Computed values

DFT-PBEsol run on Al6CoRu3 (P3m1) finished: cell volume per atom = 15 A^3/atom
r²SCAN+D3(BJ)-ATM run on Bi2LaLi3 (P-3m1), biaxial ε_∥ = -1%, (0001) plane finished: cell volume per atom = 24 A^3/atom; vs experiment: unstrained Bi2LaLi3 (P-3m1): volume = 24.06 Å³/atom (200 K, diffraction)
DFT-PBEsol run on hcp Ni, ↑↓↑↓ spin stacking of (0001) planes finished: cell volume per atom = 10 A^3/atom; vs experiment: Ni (Fm-3m): volume = 10.94 Å³/atom (diffraction)
PET-OMat-S (machine-learned potential) run on CrTiNbN3 (P3m1), -1% biaxial strain in the (0001) plane finished: cell volume per atom = 10 A^3/atom
PET-OMAD-S (machine-learned potential) run on Ni2Ge (P63/mmc) finished: cell volume per atom = 11 A^3/atom
DFT-PBEsol run on InYN2 (P4/mmm), biaxial ε_∥ = +2%, (001) plane finished: cell volume per atom = 14 A^3/atom
DFT-r2SCAN run on ordered Hf0.25Ti0.75O2 (C2/m) finished: cell volume per atom = 11 A^3/atom
LAK run on ScAlN2 (P-6m2) finished: cell volume per atom = 12 A^3/atom
DFT-PBEsol run on CuPt-ordered GaP0.5As0.5, biaxial ε_∥ = -0.75%, (11-20) plane finished: cell volume per atom = 21 A^3/atom
DFT-PBE run on ZrTaMn (Imma), -3% biaxial strain in the (010) plane finished: cell volume per atom = 17 A^3/atom
DFT-PBEsol run on MnLi2O2F (Cc), biaxial ε_∥ = +2%, (001) plane finished: cell volume per atom = 9 A^3/atom
GFN1-xTB (tight binding) run on ordered MoS1.25Se0.75 (Pm), 25% unlike-species pairs, Pm ordering (remark: doubtful: it relaxed to a cell whose proportions differ from the given one's by over 8%) finished: cell volume per atom = 19 A^3/atom
MACE-MPA-0 (machine-learned potential) run on ZrSiGe2 (P3m1) finished: cell volume per atom = 24 A^3/atom
DFT-PBE run on AlBiLa2O6 (P-6m2) finished: cell volume per atom = 16 A^3/atom
Tersoff (force field) run on ordered Ge0.0625Si0.9375 (P3m1) finished: cell volume per atom = 20 A^3/atom
DFT-PBEsol run on InCuPI (I212121), biaxial ε_∥ = +1.5%, (100) plane finished: cell volume per atom = 27 A^3/atom
MACE-MPA-0+D3(BJ) (machine-learned potential) run on Sn2CO2 (I-4m2) finished: cell volume per atom = 15 A^3/atom
DFT-PBEsol run on ordered Ta0.5Nb0.5Sb (Imm2) finished: cell volume per atom = 21 A^3/atom
rVV10 run on 3R-WS2 (R3m) finished: cell volume per atom = 19 A^3/atom; vs experiment: volume = 17.74 Å³/atom (diffraction)
DFT-r2SCAN run on Pd6GeSi2 (P-6), under uniaxial strain of +1% in the [0001] direction finished: cell volume per atom = 15 A^3/atom
DFT-PBE run on B2 AlCo finished: cell volume per atom = 12 A^3/atom
PET-MAD-S 1.6 (machine-learned potential) run on Te (Pm-3m) finished: cell volume per atom = 32 A^3/atom; vs experiment: Te (P3221): volume = 33.77 Å³/atom (diffraction)
SevenNet-0+D3(BJ) (machine-learned potential) run on Al2AsPO8 (P222), -0.8% biaxial strain in the (100) plane finished: cell volume per atom = 14 A^3/atom
PET-OMat-S (machine-learned potential) run on FeF3 (Pm-3m), biaxial ε_∥ = +0.8%, (001) plane finished: cell volume per atom = 15 A^3/atom; vs experiment: unstrained FeF3 (R-3c): volume = 12.98 Å³/atom (diffraction)
DFT-r2SCAN run on Se (C2/m), at a pressure of 0.5 GPa finished: cell volume per atom = 23 A^3/atom; vs experiment: Se (P21/c) at ambient pressure: volume = 30.13 Å³/atom (diffraction)
PET-OMat-S (machine-learned potential) run on AuLaO2 (R-3m), at a pressure of 10 GPa finished: cell volume per atom = 18 A^3/atom
DFT-PBEsol run on layered perovskite RuSr2O4, biaxial ε_∥ = -0.75%, (001) plane finished: cell volume per atom = 13 A^3/atom; vs experiment: unstrained RuSr2O4 (I4/mmm): volume = 13.63 Å³/atom (295 K, diffraction)
PET-OMat-S (machine-learned potential) run on antiferrodistortive TiSrO3, biaxial ε_∥ = -1.2%, (001) plane finished: cell volume per atom = 12 A^3/atom; vs experiment: unstrained TiSrO3 (I4/mcm): volume = 11.84 Å³/atom (diffraction)
rVV10 run on ReMoO6 (P21/m) finished: cell volume per atom = 13 A^3/atom
PET-OMat-S (machine-learned potential) run on Ni6PtIrSi8 (Pm), biaxial ε_∥ = +2.4%, (001) plane finished: cell volume per atom = 13 A^3/atom
MACE-MPA-0 (machine-learned potential) run on CdHf (P4/nmm) finished: cell volume per atom = 22 A^3/atom
DFT-PBEsol run on ZnSe, under uniaxial strain of -2% in the [111] direction finished: cell volume per atom = 22 A^3/atom; vs experiment: unstrained ZnSe (F-43m): volume = 22.55 Å³/atom (diffraction)